Computed values

hybrid DFT (HSE06) gives Sr2Mn2BiAs3 [Imm2, no. 44] a magnetization M of 0.00 μB per atom. the learned potential PET-OMATPES, at its own relaxed structure and not DFT's gives Lu2VO5 [C2/m, no. 12] a V_0 (MLIP-relaxed structure) of 11.86 Å³/atom, a MLIP formation energy (MLIP-relaxed structures) of -3.527 eV/atom and an energy relative to competing phases from a machine-learning potential at its own optimized geometries of -7 meV atom⁻¹. DFT (r2SCAN) gives Li3Co2(PO4)(P2O7) [P1, no. 1] (element: Li) an energy above the convex hull with all lithium removed of 54 meV atom⁻¹. DFT (PBE) gives TaBeBC [P4/nmm, no. 129] a density of 9.76 g/cm³, an energy relative to competing phases of 312 meV atom⁻¹, a cohesive energy of the solid of 6.70 eV/atom and a density of states at the Fermi level of 0.24 per eV per atom. r²SCAN+rVV10 predicts that PbSnSeS [Pmn2_1, no. 31] has an energy relative to competing phases of 33 meV atom⁻¹. r²SCAN+rVV10 gives Cs4SnF6 [Cm, no. 8] a V/N of 24.1 Å³/atom. DFT (r2SCAN) gives ZnAl2Te4 [I-4] an electronic dielectric permittivity ε_el (r2SCAN meta-GGA) of 7.38. PBE0 predicts that ZrF4 [I4/mmm, no. 139] has a magnetization M of 0.00 μB per atom. DFT (r2SCAN) predicts that tetragonal Mn2Sb (remark: the magnetic order is undecided) has a magnetization M of 0.29 μB per atom. In the lab, it shows a saturation moment per atom of 0.624 μB. DFT (r2SCAN) predicts that SrTa2O6 [P4/mmm, no. 123] has an electronic dielectric permittivity ε_el (r2SCAN meta-GGA) of 4.71. r²SCAN+rVV10 predicts that Li2SnSe3 [P6_322, no. 182] has a ΔE_f of -0.86 eV/atom. r²SCAN+rVV10 gives Sr3CaMn2O6(OH)2 [P1, no. 1] a ΔE_f of -2.51 eV/atom. DFT (r2SCAN) predicts that K2Au3Tl [P63/mmc] has a ΔE_f of -0.23 eV/atom. DFT (r2SCAN) predicts that LaOsAs2 [Pmma, no. 51] has a magnetization M of 0.00 μB per atom. r²SCAN, from the Fermi surface predicts that La2PtSi2 [C2/m, no. 12] has a mean intraband plasma frequency of 1.90 eV. r²SCAN+U predicts that Ba2LaMoO6 [C2/m, no. 12] has a magnetization M of 0.00 μB per atom. DFT (r2SCAN) predicts that LuCoBeSi [Cmcm] has a magnetization M of 0.00 μB per atom. r²SCAN+rVV10 predicts that LiCuO [I4/mmm, no. 139] has a ΔE_f of -1.31 eV/atom. In the lab, it shows a formation enthalpy of -391.9 kJ/mol (powder, 298 K, oxide melt drop solution calorimetry). DFT (r2SCAN) predicts that AgPbO3 [Im-3, no. 204] has a V/N of 13.5 Å³/atom. r²SCAN+rVV10 gives LaRh2Be2 [I4/mmm] a density of 7.68 g/cm³, an energy relative to competing phases of 133 meV atom⁻¹, a cohesive energy of the solid of 5.25 eV/atom and a density of states at the Fermi level of 0.36 per eV per atom. a learned potential, on a structure that the potential relaxed and DFT didn't gives Sc3Pb2 [P4/mbm, no. 127] a volume after relaxation with a machine-learning interatomic potential instead of DFT of 24.20 Å³/atom, an energy of formation ΔE_f from a machine-learned interatomic potential at the geometry optimized with that potential rather than DFT of -0.457 eV/atom and a MLIP energy above competing phases (MLIP-relaxed structure, no DFT relaxation) of 115 meV atom⁻¹. r²SCAN+U gives NiMnAl2O6 [R3, no. 146] a shear modulus of 137.9 GPa and an elastic modulus (E) of 346 GPa. DFT (r2SCAN) gives NaRhAs [P4/nmm, no. 129] a ΔE_f of -0.59 eV/atom. DFT (r2SCAN) predicts that Na3LuSb2 [Ibam, no. 72] has a density of 4.16 g/cm³, an energy relative to competing phases of 78 meV atom⁻¹ and a cohesive energy of the solid of 2.82 eV/atom.